DFT results

Bi2Ir [Fm-3m] was studied in PET-OMAD-S (machine-learned potential), where its formation energy from the elements equals 0.02 eV per atom. Within DFT (PBEsol), Be3Zn3S5Se [P3m1] is found to have a formation energy from the elements of -0.87 eV per atom. Within r2SCAN+SOC, niobium tungsten molybdenum carbide (NbW2MoC4) [Cmm2] is found to have a formation energy from the elements of -0.21 eV per atom. LuAlB2O6 [R-3] was studied in r2SCAN+D3(BJ)-ATM (remark: doubtful: it includes the strain energy of another functional's geometry), where its formation energy from the elements equals -3.18 eV per atom. Zr3S2Te4 [P3m1] was studied in DFT-LDA (remark: doubtful: it includes the strain energy of another functional's geometry), where its formation energy from the elements equals -1.11 eV per atom. Within PET-OMAD-S (machine-learned potential), ordered PbS0.75Te0.25 [R3m] is found to have a formation energy from the elements of -0.30 eV per atom. intermetallic LaZr3 [P4/mmm] was studied in r2SCAN-L (remark: doubtful: it includes the strain energy of another functional's geometry), where its formation energy from the elements equals 0.12 eV per atom. Ga3Al2N3Sb2 [R3m] was studied in DFT (PBEsol), where its formation energy from the elements equals -0.37 eV per atom. Experimentally, YOF (R-3m) has a formation enthalpy of -1235 kJ/mol, or -4.266 eV/atom (powder, 298 K, oxide melt drop solution calorimetry). tetragonal YOF was studied in HSE06 hybrid DFT, where its formation energy from the elements equals -4.06 eV per atom. Within DFT-LDA, TiPtSSe3 [Pm] (remark: doubtful: it includes the strain energy of another functional's geometry) is found to have a formation energy from the elements of -0.79 eV per atom. cubic antiperovskite Sr3PbO was studied in HSE06 hybrid DFT, where its formation energy from the elements equals -1.53 eV per atom. Ag2HgGeTeSSe2 [P1] was studied in PET-OMAD-S (machine-learned potential), where its formation energy from the elements equals -0.15 eV per atom. Within HSE06 hybrid DFT, calcium lanthanum sulfide (Ca2LaS3) [P-3m1] is found to have a formation energy from the elements of -2.30 eV per atom. Within DFT (PBEsol), LaBr2I [Cmcm] is found to have a formation energy from the elements of -2.04 eV per atom. cesium mercury bismuth fluoride (CsHgBiF6) [P312] was studied in DFT (PBEsol), where its formation energy from the elements equals -2.17 eV per atom. Within optB86b-vdW, Lu3Bi2SbO6 [C2/m] (remark: doubtful: it includes the strain energy of another functional's geometry) is found to have a formation energy from the elements of -2.56 eV per atom.